First-principles data

CN2Nb6 (space group P-31m, trigonal)
functional: r2SCAN meta-GGA
mean atomic volume: 14 A^3/atom

cuprous oxide (space group Pn-3m, cubic)
functional: DFT (PBEsol)
mean atomic volume: 13 A^3/atom
measured: volume 12.96 Å³/atom (diffraction)

Al7Cu (space group R-3m, rhombohedral)
functional: PET-OMAD-S (machine-learned potential)
mean atomic volume: 15 A^3/atom

Mo4W (space group I4/m, tetragonal)
functional: PET-MAD-S 1.6 (machine-learned potential)
mean atomic volume: 16 A^3/atom

Sc4Sb3AsSe8Te4 (space group R3m)
functional: r2SCAN+D3(BJ)
mean atomic volume: 27 A^3/atom

tiemannite (mercury selenide)
functional: PET-OMAD-S (machine-learned potential)
mean atomic volume: 29 A^3/atom
measured: volume 28.15 Å³/atom (diffraction)

ZrP2S6 (space group P42/m)
functional: DFT (PBE)
mean atomic volume: 25 A^3/atom

magnesium hafnate (space group R3c, rhombohedral)
functional: DFT (PBE)
mean atomic volume: 12 A^3/atom

CsCl-type AgZn
functional: DFT (PBE)
mean atomic volume: 16 A^3/atom
measured: volume 15.72 Å³/atom (diffraction)

L12 Pd3Pt (space group Pm-3m, cubic)
functional: DFT (PBEsol)
mean atomic volume: 15 A^3/atom

CdHg2S3SnTe (space group I4/mmm, tetragonal)
functional: SevenNet-l3i5 (machine-learned potential)
mean atomic volume: 24 A^3/atom

Nb2O8ScY (space group P2, monoclinic)
functional: r2SCAN meta-GGA
mean atomic volume: 12 A^3/atom

MoReS4 (space group Cm, monoclinic)
functional: PBE+D3(BJ)
mean atomic volume: 17 A^3/atom

CdHgSTe (space group Cm, monoclinic)
functional: Stillinger-Weber (force field)
mean atomic volume: 29 A^3/atom

Co2Fe3InIr2 (space group Pmmm, orthorhombic)
functional: DFT (PBEsol)
mean atomic volume: 13 A^3/atom

AsBrW (space group Pm, monoclinic)
functional: r2SCAN+D3(BJ)
mean atomic volume: 21 A^3/atom